DFT-PBEsol gives a WMoNi4(100) slab in C2/m (15.2-Å-thick slab) a work function of 5.20 eV.

DFT-PBE predicts that Ba2TaSnO6 in P4/mmm has a lattice constant a of 4.196 Å and a lattice constant c of 8.592 Å.

DFT-PBE gives a fergusonite lanthanum niobate(010) slab (5.7-Å-thick slab) a theoretical band gap of 4.13 eV. When LaNbO4 (C2/c) is measured, the optical gap is 4.35 eV (from a fit that allows for excitons, at an unstated temperature, by diffuse reflectance, on a powder).

DFT-PBEsol predicts that Zr4CN3 in C2/m has an energy of formation of -1.61 eV per atom.

PBE+D3(BJ) gives a 2D form of H2Al2SO3 (remark: doubtful) an ionization potential of 2.86 eV.

DFT-PBEsol predicts that the (001) surface of B20 NiSi in P213 (6.7 Å film) has a work function of 4.68 eV. Experimentally, NiSi (Pnma) has a work function of 4.82 eV.

PBE0@PBE gives 2H-tungsten disulfide in P63/mmc a theoretical band gap of 2.12 eV. When WS2 (P63/mmc) is measured, the band gap is 1.49 eV (scanning tunnelling spectroscopy).

DFT-PBEsol gives Zr substituting for Ca in CaCu5 in P6/mmm (1 in 6) a substitution energy of 0.50 eV.